DFT results

According to LAK, intermetallic IrPtAl2 in #123 has a volume of 14.1 Å³ per atom.
At the r²SCAN level, Sr3BAsO3 in #194 shows a volume of 19.6 Å³ per atom.
According to BEEF-vdW, PtSeTe in P-3m1 (-1.5% uniaxial strain along [1-100]) has a volume of 24.3 Å³ per atom.
According to r²SCAN, rubidium silver thallium iodide (Rb2AgTlI4) in #10 has a volume of 43.1 Å³ per atom.
At the r²SCAN level, PbHfO3 (lead hafnate) in #12 shows a volume of 15.2 Å³ per atom. As measured, PbHfO3 (Pbam) has a volume of 14.10 Å³/atom (100 K, diffraction).
According to r²SCAN+SOC, intermetallic Ti2Sn in #194 has a volume of 18.1 Å³ per atom. Experiment gives it a volume of 17.81 Å³/atom (diffraction).
According to HSE, CsNaTe in P-6m2 has a volume of 43.4 Å³ per atom.
At the mBEEF level, BeCdSe2 in Cm (-1.5% biaxial strain in the (010) plane) shows a volume of 22.0 Å³ per atom.
At the GGA-PBEsol level, A15 V3Au ((110)-plane biaxial strain: -1.6%) shows a volume of 13.7 Å³ per atom. As measured, unstrained V3Au (Pm-3m) has a volume of 15.57 Å³/atom (diffraction).
According to mBEEF, intermetallic IrAgCu2Al4 in #35 has a volume of 13.7 Å³ per atom.
At the r²SCAN+SOC level, intermetallic MoZn3 in #123 shows a volume of 14.3 Å³ per atom.
At the GAM level, Rb2Zn2AsSb in P-6m2 shows a volume of 34.2 Å³ per atom.